Within r2SCAN+rVV10, Sc4GaC2Bi [P-6m2, hexagonal] is found to have a volume of 17.8 Å³/atom.
Within DFT-PBEsol, TaCoRuAl5 [Pmm2] is found to have a formation energy of -0.34 eV per atom.
Within DFT-PBEsol, copper is found to have a volume of 11.4 Å³/atom. Measurements on it find a volume of 11.60 Å³/atom (diffraction).
Within PET-MAD-S 1.6 (machine-learned potential), CsMg2Zn2Bi3 [R-3m] is found to have a C44 of 15.93 GPa, a polycrystalline Poisson's ratio ν (Hill average) of 0.223, a polycrystalline longitudinal sound velocity of 2.928 km/s, a transverse elastic wave velocity in the polycrystal of 1.748 km/s and a Debye temperature ΘD from the average sound velocity of 181.4 K.
LuPd3 [Pm-3m] was studied in rev-vdW-DF2, where its C44 equals 84.77 GPa, its polycrystalline Poisson's ratio ν (Hill average) equals 0.309, its polycrystalline longitudinal sound velocity equals 4.415 km/s, its transverse elastic wave velocity in the polycrystal equals 2.320 km/s and its Debye temperature ΘD from the average sound velocity equals 302.5 K.
Al3Ir7 [C2/m, monoclinic] ((010) plane strained biaxially by -2%) was studied in PET-OMat-S (machine-learned potential), where its volume equals 14.0 Å³/atom.
VZr3O [Cmcm, orthorhombic] (ferromagnetic) was studied in DFT-r2SCAN, where its formation energy equals -1.17 eV per atom.
Within MACE-MPA-0 (machine-learned potential), nickel is found to have a volume of 10.9 Å³/atom. As measured, it has a volume of 10.94 Å³/atom (293 K, diffraction).
Within DFT-PBEsol, IrCoNi2Al4 [Fmmm] is found to have a formation energy of -0.71 eV per atom.
AlIn4As2Sb3 [Imm2, orthorhombic] was studied in DFT-PBEsol, where its formation energy equals -0.11 eV per atom.
Al2GaScO6 [P-3m1, trigonal] was studied in DFT-PBEsol, where its incompressibility equals 210 GPa.
Within SG4, Hf4N3 [C2/m, monoclinic] ((001) plane strained biaxially by -2%) is found to have a volume of 12.6 Å³/atom.